[optB88-vdW] TaCu (space group Cmcm): volume = 15.0 A^3/atom
[r²SCAN+D3(BJ)-ATM] KAg3SnSe4 (space group P-43m): volume = 31.4 A^3/atom
[r²SCAN] Be2Mg2Se3Te (space group R3m): volume = 23.2 A^3/atom
[r²SCAN] NaIn3P2Te2 (space group P-4m2): volume = 31.4 A^3/atom
[SevenNet-0 (machine-learned potential)] Ba2SrGa2AsP3 (space group Cm): volume = 27.0 A^3/atom
[WC] RbAlSi (space group P-6m2): volume = 29.7 A^3/atom
[r²SCAN] ZnTiF6 (space group R-3) (remark: doubtful: two programs disagree under PBEsol): volume = 12.9 A^3/atom
[HSE] WC-type ZrS, (10-10)-plane biaxial strain: -1%: volume = 17.4 A^3/atom [lab value: unstrained ZrS (P4/nmm): volume = 19.88 Å³/atom (diffraction)]
[PET-OMAD-S (machine-learned potential)] ordered Sn0.3Si0.7 (space group I-4m2), at a pressure of 1.5 GPa: volume = 23.3 A^3/atom
[DFT-LDA] Pt2AuCu (space group P4mm): volume = 14.3 A^3/atom
[MS2] PtNi3Si2 (space group P4mm): volume = 11.8 A^3/atom
[HSE] HfSnO4 (space group Cmmm): volume = 12.3 A^3/atom